Calculated properties

| Formula | Symmetry | Case | Theory | Remark | Result | experiment |
|---|---|---|---|---|---|---|
| Mg2 Pb2 S1 Se1 Te2 | P4mm, #99 | - | rev-vdW-DF2 | - | mean atomic volume 27.9 Å³ per atom | - |
| intermetallic TiW$_3$ | C2/m, No. 12 | uniaxial strain ∥ [010]: +2% | r2SCAN | - | cell length a 9.464 Å; b 4.558 Å; c 6.311 Å; ρ$_{calc}$ 15.53 g/cm3; mean nearest-neighbor separation 2.704 Å; shortest W–neighbor distance in the first coordination shell 2.680 Å | - |
| K3VO4 | I-42m | - | r²SCAN+SOC | doubtful | hole effective mass (harmonic mean over directions) 5.616 m0 | - |
| SiO2 | Fd-3m | - | r²SCAN+D3(BJ) | - | electron band mass 0.60 m0 | SiO2 (amorphous): electron mass = 0.5 m_e (film, tunnelling effective mass, thermally grown thin oxide, Fowler-Nordheim tunnelling) |
| fluorite-type SrF$_2$ | - | - | PBE | without LO-TO splitting | highest optical phonon frequency at Γ 272 cm⁻¹ | highest zone-centre phonon = 383 cm⁻¹ (fluorite, 300 K) |
| lead tin chloride PbSnCl$_4$ | - | 2D form | SCAN | - | ionisation energy 7.14 eV | - |
| BaPbHf2O6 | P4/mmm | - | LDA | - | mean atomic volume 13.6 Å³ per atom | - |
| SnGe2Si3N8 | C2/m | +2.4% uniaxial strain along [100] | PBEsol | without LO-TO splitting | highest optical phonon frequency at Γ 837 cm⁻¹ | - |
| cadmium zinc oxide CdZn$_3$O$_4$ | C2/m, No. 12 | in the unit cell of MgZn$_3$O$_4$ | LDA | - | lowest zone-center optical phonon frequency (negative if imaginary) 118.9 cm⁻¹ | - |
| rock-salt ZnO | Fm-3m | - | PBEsol | doubtful | hole effective mass (harmonic mean over directions) 0.756 m0 | ZnO (wurtzite, P63mc): hole mass = 0.59 m_e |
| Lu3LaB | Pm-3m | - | LDA | - | mean atomic volume 24.1 Å³ per atom | - |
| Al<sub>2</sub>GaInO<sub>6</sub> | R3 | - | PBE | - | mean atomic volume 10.1 Å³ per atom | - |
| MoSeTe | - | 2D form | revPBE | - | ionisation energy 4.92 eV | - |
| calcium tungsten oxide Ca$_3$WO$_6$ | R$\bar{3}$, No. 148 | biaxial ε$_∥$ = -2%, (0001) plane | r2SCAN | - | mean atomic volume 13.7 Å³ per atom | unstrained Ca3WO6 (P21/c): volume = 12.91 Å³/atom (diffraction) |
| barium titanium oxide BaTiO$_3$ | Amm2, No. 38 | P = 3 GPa | PBEsol | - | mean atomic volume 12.5 Å³ per atom | BaTiO3 (Amm2) at ambient pressure: volume = 12.87 Å³/atom (diffraction) |
| TaWMo2Ge4Si4 | Imm2 | at 20 GPa | PBE | - | density of states N(E) averaged over approximately E$_F$ ± 0.4 eV 0.263 states/eV per atom | - |